DFT results

tetragonal BiGa3N2 (I-4m2, no. 119) was studied in PET-OMAD-S (machine-learned potential), where its C44 equals 4.57 GPa and its Hill-averaged Poisson ratio equals 0.392. tetragonal GaAlBi2 intermetallic (P-4m2, no. 115) (on the lattice of GaAlSb2) was studied in PBE (remark: doubtful), where its C44 equals 23.11 GPa, its Hill-averaged Poisson ratio equals 0.363, its polycrystalline P-wave velocity equals 3.407 km s⁻¹, its vt (polycrystal) equals 1.578 km s⁻¹ and its Debye temperature from elastic wave velocities equals 170.0 K. tetragonal AsGa3P2 (I-4m2, no. 119) (on the lattice of In3P2As) was studied in r2SCAN, where its C44 equals 24.32 GPa, its Hill-averaged Poisson ratio equals 0.013, its polycrystalline P-wave velocity equals 4.096 km s⁻¹, its vt (polycrystal) equals 2.876 km s⁻¹ and its Debye temperature from elastic wave velocities equals 311.3 K. Within PET-OMAD-S (machine-learned potential), trigonal AsIn3Sb2 (P3m1, no. 156) is found to have a C44 of 17.97 GPa, a Hill-averaged Poisson ratio of 0.301, a HV (empirical estimate) of 3.096 GPa, a polycrystalline P-wave velocity of 3.567 km s⁻¹, a vt (polycrystal) of 1.904 km s⁻¹ and a Debye temperature from elastic wave velocities of 198.5 K. trigonal Fe2Ni3 intermetallic (P-3m1, no. 164) was studied in EAM (force field), where its C44 equals 10.09 GPa and its Hill-averaged Poisson ratio equals 0.405. Within PBEsol, hexagonal ISbSn2 (P-6m2, no. 187) (remark: doubtful: differences from other cells or methods may come from unequal k-meshes, smearings or other settings) is found to have a C44 of 22.98 GPa. Within PET-OMat-S (machine-learned potential), TaSiC2 (P3m1) is found to have a C44 of 29.14 GPa, a Hill-averaged Poisson ratio of 0.346, a polycrystalline P-wave velocity of 6.021 km s⁻¹, a vt (polycrystal) of 2.919 km s⁻¹ and a Debye temperature from elastic wave velocities of 421.9 K. Within PET-OMat-S (machine-learned potential), hexagonal FMg2ScSe3 (P-6m2, no. 187) is found to have a C44 of 40.21 GPa, a Hill-averaged Poisson ratio of 0.287, a polycrystalline P-wave velocity of 5.263 km s⁻¹, a vt (polycrystal) of 2.877 km s⁻¹ and a Debye temperature from elastic wave velocities of 359.2 K. B2 AgY was studied in WC, where its C44 equals 42.45 GPa, its Hill-averaged Poisson ratio equals 0.325, its polycrystalline P-wave velocity equals 4.180 km s⁻¹, its vt (polycrystal) equals 2.131 km s⁻¹ and its Debye temperature from elastic wave velocities equals 250.6 K. As measured, it has a C44 of 37.2 GPa (300 K, experiment quoted from Morris et al. 2004). cubic zirconium mononitride was studied in revTPSS, where its C44 equals 115.6 GPa, its Hill-averaged Poisson ratio equals 0.253, its polycrystalline P-wave velocity equals 8.015 km s⁻¹, its vt (polycrystal) equals 4.612 km s⁻¹ and its Debye temperature from elastic wave velocities equals 665.4 K. When ZrN (Fm-3m) is measured, the C44 is 138 GPa (295 K, neutron scattering), the Poisson's ratio is 0.25 and the Debye temperature is 515 K (calorimetric). tetragonal manganese gallium aluminum germanide (Mn2GaAlGe2) (P4mm, no. 99) was studied in MACE-MPA-0 (machine-learned potential), where its C44 equals 49.13 GPa. hexagonal YAgMg intermetallic (P-62m, no. 189) (on the lattice of YAgGe) was studied in PET-MAD-S 1.6 (machine-learned potential), where its C44 equals 46.66 GPa, its Hill-averaged Poisson ratio equals 0.370, its polycrystalline P-wave velocity equals 4.425 km s⁻¹, its vt (polycrystal) equals 2.012 km s⁻¹ and its Debye temperature from elastic wave velocities equals 246.1 K.